Calculated properties

At the r2SCAN level, AgAu₆Pd in I4/mmm shows a density of 16.91 g/cm³, a mean distance to the nearest neighbour of 2.870 Å, a lattice constant a of 4.106 Å, a lattice constant c of 16.26 Å and a mean distance from the Ag site to its 12 nearest neighbours of 2.874 Å.

At the r2SCAN+D3(BJ)-ATM level, KInO2 in P63/mmc (remark: without LO-TO splitting) shows a highest zone-center phonon of 520 cm-1.

According to BLYP, Co₂Sb₂Zr in I4/mmm has a magnetic moment of 0.2 μB/atom.

At the PBEsol level, Li5BrI4 in I4/mmm shows a bulk modulus of 23 GPa.

According to HSE06, Ca2RhNiZn in Cm has a density of states within about 0.4 eV of the Fermi level of 0.336 states/eV per atom.

At the PBEsol+SOC level, AuSc₃ in Pm3̄n shows a computed band gap of 0.0 eV.

According to WC, NO₂SrTa in P4mm has a formation energy of -2.4 eV/atom.

At the HSE06 level, RhZr2 in I4/mcm shows a lowest optical phonon at the zone centre (negative if imaginary) of 98.43 cm⁻¹.

According to MS-PBEl, C15 Co₂Ti (biaxially strained by +3% in the (110) plane) has a density of states within about 0.2 eV of the Fermi level of 1.425 states/eV per atom, an energy relative to the unstrained cell of 25.52 meV/atom and a mean in-plane stress, positive in tension of 10.88 GPa.

According to optPBE-vdW, F₄La₂SrTe₂ in I4/mmm has a lowest optical phonon at the zone centre (negative if imaginary) of 60.41 cm⁻¹.

According to rMS-RPBEl, InTl2 in I4/mmm has a computed band gap of 0.0 eV.

As measured, PS3Tl (Immm) has a volume of 24.65 Å³/atom (diffraction). According to LDA, PS₃Tl in Immm has a volume of 22 Å³/atom.

According to PBEsol, AlAs₂In₂Sb in I4̄m2 has a lowest optical phonon at the zone centre (negative if imaginary) of 38.72 cm⁻¹, a mean lattice thermal conductivity at 300 K of 8.826 W/(m K), a lattice thermal conductivity across the c axis at 300 K of 10.35 W/(m K) and a mean lattice thermal conductivity at 300 K with a single isotope of each element of 8.847 W/(m K).

In the lab, GeMgO3 (R-3) shows a highest zone-centre phonon of 719 cm⁻¹ (powder, 293 K, Raman spectroscopy). At the r2SCAN level, GeMgO₃ in C2/m (remark: without LO-TO splitting) shows a highest zone-center phonon of 849 cm-1.

According to HSE06, Pb3Mg2S3Se2 in R3m has a volume of 24 Å³/atom.

At the rVV10 level, Pt₂SSe₅Zr in P3m1 shows an elastic constant C33 of 39.13 GPa, an elastic constant C44 of 19.26 GPa and a Poisson's ratio (Hill average) of 0.243.

At the r2SCAN level, VTiRh6 in P4/mmm shows a density of 10.87 g/cm³, a mean distance to the nearest neighbour of 2.664 Å, a lattice constant a of 5.369 Å, a lattice constant c of 3.797 Å and a mean distance from the Ti site to its 12 nearest neighbours of 2.697 Å.

In the lab, unstrained Pt0.5Ni0.5 (alloy, disordered fcc, Fm-3m) shows a band gap of 0 eV (a metal, no gap). According to HSE06, NiPt in R3̄m (biaxially strained by +2.25% in the (101̄0) plane) has a computed band gap of 0.0 eV.

According to HSE06, BaSrCrTaO6 in F-43m (at 2 GPa) (remark: not the ground state) has a magnetic moment of 0.3 μB/atom.

According to PBEsol+D4, C₃Ca₃Se in Cmmm (+1.5% [010] uniaxial strain, lateral dimensions fixed) (remark: without LO-TO splitting) has a highest zone-center phonon of 1660 cm-1.

According to PBEsol, LiNaO₄S in I4̄ (remark: without LO-TO splitting) has a highest zone-center phonon of 1094 cm-1.

According to HSE06, C₃HfNbV in P3̄m1 has a computed band gap of 0.0 eV.

At the LDA level, AgBrCaSe in R3̄m (fixed CaAgSeI cell) (remark: without LO-TO splitting) shows a highest zone-center phonon of 240 cm-1.

According to PBEsol, In₃Pd₂ in P3̄m1 (uniaxial strain ∥ [112̄0]: -1%) has a lowest optical phonon at the zone centre (negative if imaginary) of 91.62 cm⁻¹.